[r2SCAN meta-GGA] GeNa₂Se₃ (space group P2₁/c, #14): energy of the self-trapped hole level above the valence band maximum = 0.55 eV, E_ST (hole) = 0.08 eV
[HSE06 hybrid DFT] sodium vanadium oxide NaV₃O₇ (space group Pnma, #62): calculated band-gap energy = 2.20 eV
[r2SCAN+rVV10] Sr3CuGe2 (space group Pnma): volume = 28.6 Å³ per atom
[r2SCAN+rVV10] Sr₃Ir intermetallic (space group Pnma, #62): net magnetic moment μ = 0.00 μB/atom
[r2SCAN meta-GGA] Nb₅GaSn₂ intermetallic (space group I4/mcm, #140), (111) surface: surface formation energy = 2.00 J/m²
[r2SCAN meta-GGA] BaAg4Ga2 (space group I4/mmm), (321) surface (remark: perhaps lowered by a distortion): surface formation energy = 0.57 J/m²
[HSE06 hybrid DFT] Aurivillius-phase barium bismuth tantalate (space group I4/mmm, #139): calculated band-gap energy = 3.53 eV
[HSE06 hybrid DFT] AsNb₇O₄₈Pb₁₆Ti₄Zn₄ (space group Cm, #8): calculated band-gap energy = 3.08 eV
[r2SCAN+rVV10] lutetium gallium sulfide Lu₄GaS₃ (space group I4/mmm, #139): shear modulus = 63 GPa, E = 154 GPa
[r2SCAN meta-GGA] MnNi4Ga3 (space group R-3m), (01-15) surface: surface formation energy = 1.54 J/m²
[r2SCAN meta-GGA] B2 GaRu (space group Pm3̄m, #221), (210) surface: surface formation energy = 2.19 J/m²
[r2SCAN meta-GGA] calcium bismuth oxide CaBi₄O₉ (space group P2/c, #13): formation enthalpy = -1.41 eV/atom
[r2SCAN meta-GGA] iron niobium telluride FeNbTe₃ (space group P2₁/m, #11): max. atomic moment = 2.89 μ_B, magnetization = 0.00 T, E(lowest non-FM order) − E(FM) = -57 meV per magnetic atom
[r2SCAN meta-GGA] F₆InP (space group R3̄m, #166), (011̄2) surface: valence band maximum below the vacuum level = 7.86 eV
[r2SCAN+U] ilmenite-type magnesium metagermanate, (0001) surface: surface formation energy = 1.14 J/m²
[HSE06 hybrid DFT] barium magnesium oxide Ba₂MgO₃ (space group Immm, #71): calculated band-gap energy = 2.81 eV
[r2SCAN meta-GGA] Ca₃Pt₄Al₇ intermetallic (space group Immm, #71): shear modulus = 50 GPa, E = 123 GPa
[r2SCAN meta-GGA] Zr4AuIn3 (space group P4/mmm): bulk modulus B_0 = 108 GPa
[HSE06 hybrid DFT] Zn₂GeO₄ (zinc orthogermanate) (space group R3̄, #148): ε_s = 7.2 [experiment: static permittivity = 7.02 (polycrystal, infrared dispersion analysis)]
[r2SCAN meta-GGA] CSiV₂ (space group P6₃/mmc, #194), neutral silicon monovacancy: change in net spin moment caused by a single vacancy = 0.00 μ_B
[r2SCAN, without spin-orbit coupling, over all directions] Ga₄GeS₄ (space group Pa3̄, #205): CBM effective mass = 0.22 m₀
[r2SCAN meta-GGA] praseodymium molybdenum oxide Pr₂Mo₃O₁₂ (space group C2/c, #15): volume = 14.8 Å³ per atom
[r2SCAN meta-GGA] titanium zinc boride Ti₃ZnB₄ (space group Pmmm, #47): formation enthalpy = -0.90 eV/atom
[r2SCAN meta-GGA] Mg3Au2Cd (space group P-3m1), neutral Mg vacancy, Mg-rich: defect formation energy = 1.24 eV